Calculated properties

Within PW91, the LaTi2TaO8 (100) surface (space group I-4m2) (3.5 Å film) is found to have a conduction band minimum below the vacuum level of 4.15 eV.
Within revPBE+D3(BJ), CaAl2Ge2 (space group P-3m1) (remark: doubtful: it includes the strain energy of another functional's geometry) is found to have an E_f of -0.39 eV atom⁻¹.
Within SevenNet-0 (machine-learned potential), neutral fluorine in an interstitial position in cubic ScN (32-atom cell, N-rich) is found to have a defect formation enthalpy ΔH_f of -0.43 eV.
wurtzite MgO (space group P63mc) was studied in LDA, where its theoretical E_gap equals 3.13 eV. As measured, MgO (Fm-3m) has a band gap of 7.8 eV.
Within PBEsol, the (10-10) surface of Fe2Si (space group P-3m1) (6.7 Å film) is found to have a D(E) averaged from about 0.2 eV below to about 0.2 eV above E_F of 0.839 states/eV per atom, a spin polarization near the Fermi level of -21.57 % and a largest atomic spin magnetic moment of 2.195 μ_B.
Within r2SCAN, ordered Nb3Al0.5Ga0.5 (space group Pm-3) is found to have a ρ_calc of 7.869 g/cm^3, a mean nearest-neighbour (NN) spacing of 2.631 Å, a unit-cell edge length a of 5.168 Å, an Al–neighbour distance averaged over the 12 closest atoms of 2.881 Å and a Ga–neighbour distance averaged over the 12 closest atoms of 2.898 Å.
Within HSE06, 3C-SiC is found to have a theoretical largest energy gap near the Fermi level of 2.263 eV and a theoretical gap between the highest occupied and lowest unoccupied levels of 2.263 eV. Experimentally, it has a band gap of 2.2 eV (β (cubic, diamond-type)).
Within GFN1-xTB (tight binding), ordered In0.75Ga0.25N (space group P-43m) is found to have a max. Γ phonon freq. (computed cell) of 442.4 cm-1 and a ΔE_mix vs. F-43m InN and F-43m GaN of -39.70 meV per atom.
Within LDA, the MnBi (11-20) surface (space group P63/mmc) (4.2 Å film) is found to have a D(E) averaged from about 0.2 eV below to about 0.2 eV above E_F of 0.805 states/eV per atom, a spin polarization near the Fermi level of -18.81 % and a largest atomic spin magnetic moment of 3.110 μ_B.
Within SevenNet-0 (machine-learned potential), oxygen-site nitrogen (site 3 of 4) in LuScSi2O7 (space group C2) (1 in 21) is found to have a substitution energy of 5.09 eV.
Within PBE, TiSi2O6 (space group C2) is found to have a Si–neighbour distance averaged over the 4 closest atoms of 1.633 Å and a Ti–neighbour distance averaged over the 4 closest atoms of 1.815 Å.
Re2WO9 (space group P-3m1) was studied in LDA, where its D(E) averaged from about 0.4 eV below to about 0.4 eV above E_F equals 0.184 states/eV per atom and its ΔE_mix vs. Pm-3m ReO3 and Pm-3m WO3 equals -4.397 meV per atom.
cubic NiAs2 was studied in PBEsol, where its isotropic Poisson ratio (VRH) equals 0.291, its polycrystalline longitudinal elastic wave velocity v_l equals 5.454 km s⁻¹, its transverse wave speed c_T in a polycrystalline solid equals 2.963 km s⁻¹ and its Debye temperature from elastic constants equals 394.8 K.
Within LDA, a neutral vacancy on the oxygen sublattice (next to 1 Ge, 1 Si and 1 Sn) in Sn2SiGeO8 (space group Immm) (24-atom cell, from the pure elements) (remark: doubtful: it includes the strain energy of another functional's geometry) is found to have a defect formation enthalpy ΔH_f of 4.06 eV.
the AlBN2 (11-20) surface (space group P3m1) (8.6 Å film) was studied in PBE, where its E_vac − E_VBM equals 5.13 eV.
Within PBEsol, a neutral vacancy on the cadmium sublattice in a sheet of CdCl2 (under +0.8% of biaxial strain in its plane, 36-atom cell, Cl-rich) is found to have a defect formation enthalpy ΔH_f of 2.54 eV.